Simulation summary

DFT (PBE) gives Co4NiAl5 (P4/m) (-1.2% biaxial strain in the (001) plane) a strain normal to the (001) plane of 1.721 %.
PET-OMat-S (machine-learned potential) predicts that PtNi3SiGe3 (Pm) has a lowest optical phonon at the zone centre (negative if imaginary) of 87.79 cm⁻¹.
DFT (PBE) gives Er3Y7FeIn3 (P63/mmc) a volume of 28 Å³/atom.
DFT (PBEsol) predicts that zinc-blende indium(III) antimonide (F4̄3m, no. 216) has a shear modulus (Hill average) of 20.95 GPa, a Young's modulus (Hill average) of 54.18 GPa, an elastic constant C11 of 62.11 GPa, an elastic constant C12 of 34.29 GPa, an elastic constant C44 of 27.58 GPa and a Poisson's ratio (Hill average) of 0.293. Experiment gives InSb (F-43m) a shear modulus of 22.1 GPa (isotropic average of measured elastic constants), a Young's modulus of 61.9 GPa (zincblende, isotropic polycrystal average), a C11 of 67.2 GPa (zincblende, 298 K), a C12 of 37.9 GPa, a C44 of 31.11 GPa (zinc-blende) and a Poisson's ratio of 0.298 (isotropic average of measured elastic constants).